{"formula": "Mg6IrRh2Cu3", "sg": "C2/m", "case": "at 3 GPa", "xc": "r²SCAN", "atomic volume [Å³ per atom]": 14.4}
{"formula": "Nb1 Ni5", "sg": "#189", "xc": "OFR2", "heat of formation [eV/atom]": -0.18}
{"formula": "Al4 As3 B2 N3", "sg": "#156", "xc": "GGA-PBEsol", "atomic volume [Å³ per atom]": 13.2}
{"formula": "PtPd2", "sg": "Cmcm", "case": "-4.5% uniaxial strain along [001]", "xc": "EAM (force field)", "remark": "without LO-TO splitting", "highest Γ-point phonon frequency [cm-1]": 212}
{"formula": "RhPdO2", "sg": "R-3m", "xc": "GGA-PBEsol", "atomic volume [Å³ per atom]": 11.8}
{"formula": "1T-hafnium disulfide", "sg": "#164", "case": "(0001) plane strained biaxially by +0.75%", "xc": "r²SCAN+D3(BJ)", "lattice parameter a [angstrom]": 3.647, "unit-cell parameter c [angstrom]": 5.845, "theoretical density [g/cc]": 5.984, "average nearest-neighbor distance [angstrom]": 2.540, "smallest first-neighbour distance of hafnium [angstrom]": 2.540, "maximum first-shell Hf–neighbour separation r_max [angstrom]": 2.540, "lab value": "unstrained HfS2 (hexagonal, P-3m1): density = 6.03 g/cm³ (theoretical density); unstrained HfS2 (octahedral coordination, P-3m1): a = 3.635, c = 5.837 Å"}
{"formula": "Mo2 Si1", "sg": "#140", "case": "under +5.4% shear between [100] and [001]", "xc": "WC", "near-Fermi-level density of states (DOS, window half-width ≈ 0.2 eV) [states/eV per atom]": 0.804}
{"formula": "fcc copper", "case": "(110) plane strained biaxially by +1.5%", "xc": "GGA-PBEsol", "atomic volume [Å³ per atom]": 11.5, "lab value": "unstrained Cu (Fm-3m): volume = 11.79 Å³/atom (293 K, diffraction)"}